DFT results

Task: estimate the PBE+D3(BJ) result for a nanosheet of tin zinc oxide Sn3ZnO4 in Amm2, no. 38 (2 ML) (remark: doubtful).
Answer: mean electron mass 0.49 electron masses

Q: What does GGA-PBE give for NaLi7B4O10 in P1, no. 1?
A: The mean electron mass is 0.69 electron masses.

Task: estimate the r²SCAN+D3(BJ) result for 2H-WSSe.
Answer: mean electron mass 0.51 electron masses

Q: What does LAK give for Pb2SnSSe2 in P3m1, no. 156?
A: The mean electron mass is 0.18 electron masses.

Task: estimate the GGA-PBE result for the indium aluminum nitride InAl5N6 in Pm, no. 6.
Answer: mean electron mass 0.26 electron masses

Task: estimate the GGA-PBEsol result for KNaBaSnO4 in P-1, no. 2.
Answer: mean electron mass 0.34 electron masses

Task: estimate the GGA-PBE result for the gallium scandium indium oxide Ga2ScInO6 in R3, no. 146.
Answer: mean electron mass 0.28 electron masses

Q: What does PBE+D3(BJ) give for a nanosheet of Hf2ZrS2Se4 in Cm, no. 8 (2 ML) (remark: doubtful)?
A: The mean electron mass is 0.38 electron masses.

Task: estimate the GGA-PBE result for Sn2Ge6TeSSe6 in Cm, no. 8 (remark: doubtful).
Answer: mean electron mass 0.50 electron masses

Task: estimate the GGA-PBE result for ordered Sn0.5Si0.5O2 in P21, no. 4.
Answer: mean electron mass 0.56 electron masses

Q: What does revTPSS give for a nanosheet of ordered GaTe0.5Se0.5 in P63mc, no. 186 (3 ML)?
A: The mean electron mass is 0.15 electron masses.

Task: estimate the GGA-PBEsol result for ZnIn2TeSe3 in Cm, no. 8.
Answer: mean electron mass 0.09 electron masses

Task: estimate the GGA-PBE result for Cd2Zn3S3Se2 in R3m, no. 160.
Answer: mean electron mass 0.13 electron masses

Task: estimate the LDA result for Sn3PtSe8 in C2/m.
Answer: mean electron mass 0.33 electron masses

Task: estimate the GGA-PBE result for Sc3InGa2Al2O12 in R3, no. 146.
Answer: mean electron mass 0.43 electron masses

Q: What does r²SCAN+D4 give for BiSbAsPO8 in Pm, no. 6?
A: The mean electron mass is 0.85 electron masses.

Task: estimate the GGA-PBE result for ordered CdTe0.125Se0.875 in P3m1, no. 156.
Answer: mean electron mass 0.05 electron masses

Task: estimate the GGA-PBE result for NaLiH4N2 in Fdd2, no. 43.
Answer: mean electron mass 0.45 electron masses

Task: estimate the r²SCAN+D4 result for BiSbSeTe2 in R3m, no. 160.
Answer: mean electron mass 0.18 electron masses

Task: estimate the r²SCAN+rVV10 result for a nanosheet of GeSb2Se2Te2 in R3m, no. 160 (1 monolayer).
Answer: mean electron mass 0.12 electron masses

Experimentally, CdSe (F-43m) has an electron mass of 0.119 m_e (film, doped, 10.5 nm, 4.2 K, cyclotron resonance).
Task: estimate the GGA-PBEsol result for zinc-blende cadmium(II) selenide.
Answer: mean electron mass 0.05 electron masses

Q: What does r²SCAN+D3(BJ) give for a nanosheet of berndtite (stannic sulfide) in P-3m1, no. 164 (1 monolayer)?
A: The mean electron mass is 0.37 electron masses.

Q: What does r²SCAN+D3(BJ) give for BiSbSe2S in R3m?
A: The mean electron mass is 0.24 electron masses.

Q: What does r²SCAN+D3(BJ) give for a nanosheet of ordered Mo0.25W0.75S2 in R3m, no. 160 (1 monolayer)?
A: The mean electron mass is 0.35 electron masses.

Task: estimate the GGA-PBE result for CdZnSb3I in Cc, no. 9.
Answer: mean electron mass 0.22 electron masses

Q: What does PBE+D3(BJ) give for a nanosheet of CdI2 (cadmium diiodide) in R3m, no. 160 (3 ML)?
A: The mean electron mass is 0.46 electron masses.

Task: estimate the mBJ result for Ti2SnSiO8 in I-4m2, no. 119.
Answer: mean electron mass 3.39 electron masses

Task: estimate the GGA-PBE result for BaLi2GeSe4 in I-42m, no. 121.
Answer: mean electron mass 0.37 electron masses

Task: estimate the GFN1-xTB (tight binding) result for Pb2GeSi9C12 in P3m1, no. 156.
Answer: mean electron mass 0.50 electron masses

Task: estimate the rev-vdW-DF2 result for a nanosheet of beta-CdH2O2 (1 monolayer).
Answer: mean electron mass 0.44 electron masses

Task: estimate the RPBE+D3 result for CsKBa4As2Br4 in Imm2, no. 44.
Answer: mean electron mass 0.32 electron masses

Q: What does GGA-PBEsol give for Na5InSe2S2 in P21?
A: The mean electron mass is 0.23 electron masses.